Computed values

copper tantalum selenide (Cu3TaSe4) in I-42m by r2SCAN+rVV10 → B0 75 GPa
SrNb4VO12 in P1 by r2SCAN+U → B0 111 GPa
trimanganese silicide (Mn3Si) in I4/mmm by r²SCAN → B0 151 GPa
LuCo3Be2 in P6/mmm by r²SCAN → B0 140 GPa
skutterudite cobalt triarsenide by r²SCAN → B0 124 GPa; vs experiment: bulk modulus 101 GPa (skutterudite)
double perovskite Ca2InTaO6 by r²SCAN → B0 165 GPa
Y2HgTe in Cmcm by r²SCAN → B0 67 GPa
Sc2PdAl in Fm-3m by r²SCAN → B0 99 GPa
NiZr2N2 in I4/mmm by PBEsol → B0 243 GPa
TiHg in P4/mmm by r²SCAN → B0 113 GPa
Sr5Ag2O8 in Immm by r²SCAN → B0 79 GPa
SnP2S6 in R3 by r2SCAN+rVV10 → B0 25 GPa
TiTa2Mo in Immm by r²SCAN → B0 186 GPa
Y5Ag2Bi in I4/mcm by r²SCAN → B0 60 GPa
Ba3Si2As4 in C2/c by r2SCAN+rVV10 → B0 43 GPa
bismuth disulfide (BiS2) in C2/m by r2SCAN+rVV10 → B0 38 GPa; vs experiment: bulk modulus 35.5 GPa (monoclinic high-pressure phase, powder XRD in diamond anvil cell)